Computed values

Calculations on rock-salt indium(III) nitride [Fm-3m] with PET-MAD-S 1.6 (machine-learned potential) (remark: without LO-TO splitting) yield a top optical phonon of 285 cm⁻¹. Measurements on InN (F-43m) find a highest zone-centre phonon of 457 cm⁻¹ (film, Raman scattering).
Calculations on In3AlP4 [P-43m] with DFT-PBE (remark: without LO-TO splitting) yield a top optical phonon of 382 cm⁻¹.
With DFT-PBE, we obtain for rock-salt HfN [Fm-3m] (at 10 GPa) a bulk modulus of 314 GPa. Measurements on HfN (rock salt, Fm-3m) at ambient pressure find a bulk modulus of 306 GPa (from single-crystal elastic constants).
With DFT-r2SCAN, we obtain for VTiSi4 [F222] ((100)-plane biaxial strain: -2%) a volume of 12.8 Å³ per atom.
With PBE0@PBE, we obtain for W4Se7Te [P3m1] (-1.5% biaxial strain in the (0001) plane) a theoretical band gap of 1.78 eV.
Calculations on Sn2TiS6 [P-3m1] with optB88-vdW yield a volume of 22.3 Å³ per atom.
Calculations on ReMo2TiS8 [P3m1] with PBE+D3(BJ) (remark: doubtful) yield a density of states within about 0.4 eV of the Fermi level of 0.297 states/eV per atom and a spin polarisation near the Fermi level of 18.42 %.
Calculations on a 2D form of NiCoBr4 (strained +0.75% along both in-plane axes) with DFT-PBE yield a work function of 5.97 eV.
With DFT-PBE, we obtain for AlScN2 [P4/mmm] ((100)-plane biaxial strain: +3%) (remark: doubtful) a mean electronic relative permittivity of 9.458 and a long-wavelength refractive index (mean over directions) of 3.075.
With DFT-PBEsol, we obtain for AlGaY2N4 [P2/m] (at the lattice parameters of Y2ScAlN4) a mean distance to the nearest neighbour of 2.245 Å and a mean distance from the Ga site to its 6 nearest neighbours of 2.237 Å.
With DFT-PBE, we obtain for Bi4Cr2CaSr [P4mm] (remark: not the ground state) a net moment of 0.98 μB per atom.
With DFT (LDA), we obtain for AlB3N3Sb [P3m1] a density of states within about 0.2 eV of the Fermi level of 0.110 states/eV per atom.
With DFT-PBEsol, we obtain for InNi2Sb [Pmn21] (-4.5% [001] uniaxial strain) a lattice constant a of 3.926 Å, a lattice constant b of 6.182 Å, a lattice constant c of 5.232 Å, a density of 9.258 g/cm³, a mean distance to the nearest neighbour of 2.571 Å and a shortest distance from Sb to its first shell of neighbours of 2.539 Å.
With DFT-r2SCAN, we obtain for FeNa4O3 [Cc] a net moment of 0.50 μB per atom.
With r2SCAN+D3(BJ), we obtain for RuNbO4 [Cmmm] a density of states within about 0.2 eV of the Fermi level of 0.362 states/eV per atom, a spin polarisation near the Fermi level of -69.07 % and a largest spin moment on one atom of 0.768 μB.
With EAM (force field), we obtain for AlAg [Pm] ((001) plane strained biaxially by +3%, remaining dimensions unchanged) an energy relative to the unstrained cell of 17.28 meV/atom and a mean in-plane stress, positive in tension of 4.780 GPa.